dibarium stannate (Ba2SnO4) (I4/mmm); DFT (PBE); lattice constant a 4.224 Å; lattice constant c 13.44 Å; density 6.335 g/cm³; mean distance to the nearest neighbour 2.263 Å [expt.: a = 4.146, c = 13.29 Å (powder X-ray diffraction); Ba2SnO4 (I4/mmm): density = 6.4 g/cm³ (nanostructure, experimental, nanocrystalline powder, hydrostatic in toluene)]
SbNbP2Br2 (P-6m2); PBE+D3(BJ); lattice constant a 3.307 Å; lattice constant c 13.46 Å; density 5.685 g/cm³; mean distance to the nearest neighbour 2.693 Å
Y3Fe13Si2 (P6/mmm); DFT (PBE); lattice constant a 5.063 Å; lattice constant c 11.61 Å
SrCaTiSnO6 (Pmmm), at 7.5 gigapascals; DFT (PBEsol); lattice constant a 3.912 Å; lattice constant b 5.508 Å; lattice constant c 5.524 Å; density 5.443 g/cm³; mean distance to the nearest neighbour 2.090 Å; shortest distance from Sr to its first shell of neighbours 2.754 Å
Sr2PdO3 (Immm), +2% uniaxial strain along [001]; r2SCAN meta-GGA; lattice constant a 3.518 Å; lattice constant b 3.993 Å; lattice constant c 13.08 Å; density 5.957 g/cm³; mean distance to the nearest neighbour 2.206 Å; shortest distance from O to its first shell of neighbours 1.997 Å [expt.: Sr2PdO3 (Immm): a = 3.539, b = 3.985, c = 12.847 Å (diffraction, on the paper's own axes); unstrained Sr2PdO3 (Immm): density = 6.06 g/cm³ (X-ray density, X-ray powder diffraction)]
TiVSi2 (Pmmm); r2SCAN meta-GGA; lattice constant a 3.443 Å; lattice constant b 3.758 Å; lattice constant c 4.192 Å; density 4.745 g/cm³; mean distance to the nearest neighbour 2.548 Å; shortest distance from V to its first shell of neighbours 2.548 Å
Hg2ZnTe3 (C2); DFT (PBE); lattice constant a 7.519 Å; lattice constant b 4.915 Å; lattice constant c 10.36 Å; density 7.390 g/cm³; mean distance to the nearest neighbour 2.710 Å; β of the conventional cell 94.31 °
Ti2TaNbCo8 (R3m), at 2.5 gigapascals; DFT (PBEsol); lattice constant a 4.659 Å; lattice constant c 22.82 Å; density 9.767 g/cm³; mean distance to the nearest neighbour 2.433 Å; shortest distance from Co to its first shell of neighbours 2.309 Å; longest distance from Co to its first shell of neighbours 2.806 Å
MoCrSi2 (P21), +1.6% biaxial strain in the (100) plane; r2SCAN meta-GGA; lattice constant a 4.669 Å; lattice constant b 4.810 Å; lattice constant c 4.797 Å; density 6.294 g/cm³; mean distance to the nearest neighbour 2.378 Å; shortest distance from Cr to its first shell of neighbours 2.333 Å
WMo3N4 (C2/m), (001) plane strained biaxially by +0.75%; DFT (PBE); lattice constant a 12.54 Å; lattice constant b 2.879 Å; lattice constant c 4.935 Å; density 10.74 g/cm³; mean distance to the nearest neighbour 2.178 Å; shortest distance from Mo to its first shell of neighbours 2.179 Å
Ni3Cu (R-3m); DFT (PBE); lattice constant a 2.502 Å; lattice constant c 24.62 Å; density 8.941 g/cm³; mean distance to the nearest neighbour 2.485 Å; shortest distance from Ni to another atom 2.480 Å
gallium mononitride (GaN) (P63/mmc), at 1.5 gigapascals; r²SCAN+rVV10; lattice constant a 3.179 Å; lattice constant c 6.652 Å; density 4.777 g/cm³; mean distance to the nearest neighbour 1.835 Å; mean distance from the Ga site to its 3 nearest neighbours 1.835 Å [expt.: GaN (wurtzite, P63mc) at ambient pressure: density = 6.15 g/cm³]
K3CoO3 (C2/m); PBE+U; lattice constant a 7.249 Å; lattice constant b 11.16 Å; lattice constant c 6.455 Å; β of the conventional cell 100.9 °
In3Ga2AlN6 (P3m1), ε_[11-20] = -1.5%, uniaxial; DFT (PBEsol); lattice constant a 3.343 Å; lattice constant c 16.47 Å; density 6.261 g/cm³; mean distance to the nearest neighbour 2.000 Å; shortest distance from Ga to its first shell of neighbours 1.923 Å; longest distance from Ga to its first shell of neighbours 2.022 Å
GaAlO3 (R3m), (11-20) plane strained biaxially by +1.6%; DFT (PBEsol); lattice constant a 3.104 Å; lattice constant c 17.82 Å; density 4.920 g/cm³; mean distance to the nearest neighbour 1.900 Å; shortest distance from O to its first shell of neighbours 1.777 Å; longest distance from O to its first shell of neighbours 2.081 Å
InSbTe3 (Immm); DFT (PBE); lattice constant a 4.418 Å; lattice constant b 6.272 Å; lattice constant c 23.04 Å; density 6.443 g/cm³; mean distance to the nearest neighbour 3.085 Å; shortest distance from Te to its first shell of neighbours 3.018 Å
KInHf2Se6 (Amm2), at 2 GPa; DFT (PBEsol) (remark: doubtful: the cell's symmetry or starting geometry may have kept it from a lower structure); lattice constant a 9.989 Å; lattice constant b 7.439 Å; lattice constant c 7.260 Å; density 6.062 g/cm³; mean distance to the nearest neighbour 2.671 Å; shortest distance from In to its first shell of neighbours 2.743 Å
cementite (Fe3C) (Pnma), -1% uniaxial strain along [001]; DFT (PBE); lattice constant a 5.067 Å; lattice constant b 6.767 Å; lattice constant c 4.457 Å; density 7.804 g/cm³; mean distance to the nearest neighbour 1.982 Å; shortest distance from C to its first shell of neighbours 1.966 Å [expt.: Fe3C (Pnma): a = 5.084, b = 6.748, c = 4.515 Å (200 K, diffraction, on the paper's own axes); unstrained Fe3C (Pnma): density = 7694 kg/m³ (298 K)]
GeSn2ZnO4 (Imm2), at 3 gigapascals; r²SCAN+rVV10; lattice constant a 5.226 Å; lattice constant b 5.228 Å; lattice constant c 8.670 Å; density 6.161 g/cm³; mean distance to the nearest neighbour 2.045 Å
1T'-molybdenum(IV) telluride, ε_[010] = -1%, uniaxial; r²SCAN+D3(BJ); lattice constant a 6.330 Å; lattice constant b 3.459 Å; lattice constant c 14.14 Å; density 7.548 g/cm³; mean distance to the nearest neighbour 2.730 Å; shortest distance from Te to its first shell of neighbours 2.691 Å [expt.: MoTe2 (1T' monoclinic, P21/m): a = 6.328, b = 3.477 Å (300 K, monoclinic setting, neutron powder diffraction, on the paper's own axes); unstrained MoTe2 (β, monoclinic, P21/m): density = 7.67 g/cm³]
AgInCuSn (Pm), (001) plane strained biaxially by +1.2%; DFT (PBEsol); lattice constant a 5.506 Å; lattice constant b 4.246 Å; lattice constant c 6.578 Å; density 8.747 g/cm³; mean distance to the nearest neighbour 2.708 Å; shortest distance from In to its first shell of neighbours 2.682 Å
Mg2Br3I (P3m1), ε_[11-20] = +1.5%, uniaxial; PBE+D3(BJ); lattice constant a 3.906 Å; lattice constant c 12.74 Å; density 4.059 g/cm³; mean distance to the nearest neighbour 2.712 Å; shortest distance from I to its first shell of neighbours 2.854 Å; longest distance from I to its first shell of neighbours 2.870 Å
NiAg2Al3 (P4/mmm), +0.75% biaxial strain in the (001) plane; DFT (PBE); lattice constant a 2.976 Å; lattice constant c 10.23 Å; density 6.514 g/cm³; mean distance to the nearest neighbour 2.661 Å; shortest distance from Al to its first shell of neighbours 2.511 Å; longest distance from Al to its first shell of neighbours 2.976 Å
Mn2Fe2CoNi3 (P4mm), (001) plane strained biaxially by +1.5%; DFT (PBEsol); lattice constant a 2.469 Å; lattice constant c 13.95 Å; density 8.915 g/cm³; mean distance to the nearest neighbour 2.446 Å; shortest distance from Fe to its first shell of neighbours 2.469 Å; longest distance from Fe to its first shell of neighbours 2.493 Å